Computed values

- MoTi2C2Si [P6_3mc]: PET-OMAD-S (machine-learned potential) (remark: without LO-TO splitting) highest-frequency Γ mode without LO–TO splitting 661 cm-1
- zinc-blende GaAs, +3.6% uniaxial strain along [111], other dimensions held: DFT (r2SCAN) elastic strain energy 13.07 meV per atom, uniaxial stress (+ tensile, − compressive) 5.048 GPa
- Fe3Ge [Fm-3m], +2% biaxial strain in the (110) plane: MACE-MPA-0 (machine-learned potential) elastic strain energy 9.410 meV per atom, half-trace of the in-plane stress tensor (compression negative) 6.003 GPa
- cubic perovskite HgCsF3, -2.4% biaxial strain in the (111) plane: DFT (LDA) computed minimum direct band gap 3.006 eV
- AlInScN3 [P3m1]: DFT (PBEsol) heat of formation -1.02 eV per atom
- BaSiP2O8 [C2/m], at 1.5 GPa: DD-r2SCANH computed band gap 9.64 eV
- Sn4Cu3 [C2/m], on the lattice of Au3Sn4: DFT (PBEsol) average nearest-neighbor distance 2.747 Å, average of the 8 shortest interatomic distances from the Cu site 2.852 Å
- TlLiCl2 [Cmcm], -1.5% biaxial strain in the (010) plane: DFT (r2SCAN) elastic strain energy 1.009 meV per atom, half-trace of the in-plane stress tensor (compression negative) -0.426 GPa
- CsRbI2O6 [Pm]: hybrid DFT (HSE06) cell volume per atom 20.3 Å³ per atom
- BiCsTe2 [R-3m]: DFT (r2SCAN) (remark: doubtful: two programs disagree under PBEsol) κ_l,avg (300 K) 1.213 W/m·K, κ_lat ⊥ c at 300 K 1.293 W/m·K, phonon thermal conductivity along the c-axis at 300 K 1.052 W/m·K, isotopically pure lattice thermal conductivity κ_pure at 300 K, averaged over x, y and z 1.214 W/m·K
- ordered InP0.25As0.75 [I-42m]: WC cell volume per atom 27.8 Å³ per atom
- Al6PAs5 [P-4m2], at 1 GPa: evGW0@r2SCAN computed minimum direct band gap 2.059 eV
- AuYSrS3 [Cmcm]: vdW-DF-cx heat of formation -1.82 eV per atom
- RuCs2Br5Cl [I4mm]: hybrid DFT (HSE06) max. atomic spin moment m_s 1.556 μB
- WRh4Al3 [P4/mmm]: r2SCAN+SOC DOS within ~0.2 eV of E_F 0.301 states/eV per atom
- AlCo3Zr2 [R-3m]: AM05 heat of formation -0.45 eV per atom
- GaSnHgF6 [P3]: rVV10 computed band gap 0.00 eV
- InGaSSe2 [Cc]: DFT (LDA) cell volume per atom 28.9 Å³ per atom
- NbRuCo2 [P4/mmm], +1.5% shear strain between [001] and [110]: DFT (PBEsol) (remark: without LO-TO splitting) highest-frequency Γ mode without LO–TO splitting 242 cm-1
- Ti3Te [Pm-3m]: optB88-vdW (remark: doubtful: it includes the strain energy of another functional's geometry) heat of formation -0.21 eV per atom
- SnSe2 [I-42d], -1.5% uniaxial strain along [110]: DFT (r2SCAN) (remark: without LO-TO splitting) highest-frequency Γ mode without LO–TO splitting 243 cm-1
- ZnInCd3 [Cm]: DFT (r2SCAN) (remark: without LO-TO splitting) highest-frequency Γ mode without LO–TO splitting 184 cm-1
- W2PtCoP4 [P-3m1]: DFT (r2SCAN) density ρ 11.01 g cm⁻³, average nearest-neighbor distance 2.384 Å, lattice constant a 3.362 Å, c lattice constant 11.49 Å, average of the 6 shortest interatomic distances from the Pt site 2.462 Å
- CuNiScLa [Amm2], on the lattice of LaYNiCu: DFT (PBEsol) (remark: doubtful) mean Fermi velocity ⟨v_F⟩ 2.888 10⁵ m/s
- Cd3LiRbO4 [Cm], +1% uniaxial strain along [010]: revTPSS computed minimum direct band gap 0.808 eV
- SnZn2SiP4 [I-4]: DFT (PBEsol) static dielectric constant κ 13.6
- ScSb2 [I4/mcm]: vdW-DF-C09 heat of formation -0.62 eV per atom
- Sc2GeSe [P6_3/mmc]: r2SCAN+SOC DOS within ~0.2 eV of E_F 0.173 states/eV per atom
- Zn2Sc3InO8 [R-3m]: DFT (PBEsol) second-order elastic constant C33 263.1 GPa, second-order elastic constant C44 59.03 GPa, isotropic Poisson ratio (VRH) 0.307, polycrystalline longitudinal elastic wave velocity v_l 7.063 km/s, transverse sound velocity v_t of the polycrystalline aggregate 3.725 km/s, Θ_D (elastic) 542.1 K
- ZnLaGe3 [I-4m2]: DFT (r2SCAN) ρλ along the c-axis 16.36 10⁻¹⁶ Ω m²
- CrBaF6 [R-3m], -0.5% biaxial strain in the (0001) plane: r2SCAN+rVV10 cell volume per atom 13.5 Å³ per atom; vs experimental value: unstrained CrBaF6 (R-3m): volume = 13.83 Å³/atom (diffraction)
- SnK2GeBr6 [R3]: DFT (r2SCAN) B_0 6 GPa